1. YScInN3 [#44]: PBE static dielectric constant ε0 62
2. TiMoN2 [#174], W-on-Mo substitution (W_Mo) (site 1 of 3), 1 in every 9 substituted: r²SCAN cell length a 5.077 Å, cell length c 5.667 Å, mean dopant–neighbour distance over the 6 closest atoms 2.116 Å, relative change in mean atomic volume 0.028 %
3. SnGe4STe4 [#8]: PBE E_f -0.1 eV/atom
4. Hf2VS4Se2 [Cm]: PBE+D3(BJ) electronic density of states near the Fermi level (within about 0.2 eV) 0.477 states/eV per atom, spin polarization near the Fermi level 83.38 %, largest atomic spin magnetic moment 1.085 μ_B
5. PtCdAl4 [#166]: PET-OMat-S (machine-learned potential) Voigt–Reuss–Hill shear modulus 26.08 GPa, VRH-averaged elastic modulus E 71.01 GPa, elastic modulus C11 126.2 GPa, elastic modulus C12 69.15 GPa, elastic modulus C13 64.75 GPa, elastic modulus C33 118.9 GPa
6. Ga2AlAs2Sb [#8]: r²SCAN (remark: doubtful: it includes the strain energy of another functional's geometry) E_f -0.4 eV/atom
7. HfO2 [#137]: PBE E_f -3.4 eV/atom; vs measured: HfO2 (P21/c): formation enthalpy = -1145 kJ/mol (298 K, Barin thermochemical tables)
8. NbC, (110)-oriented film, thickness ≈ 13 Å: PBE electronic density of states near the Fermi level (within about 0.2 eV) 0.448 states/eV per atom
9. fluorite-type LuH2 (111) surface [#225], 14.5 Å slab: PET-OMat-S (machine-learned potential) surface formation energy 0.9 J/m²
10. ZrMoN2 [P-6m2], (11-20) surface, 6.0 Å film: PBE E_vac − EF 3.6 eV
11. Ga3As2Bi [#1]: PBE theoretical E_gap (HOMO-LUMO) 0.000 eV
12. Ru2ZnGe (110) surface [#123], 6.3 Å slab: r2SCAN+rVV10 E_vac − EF 4.8 eV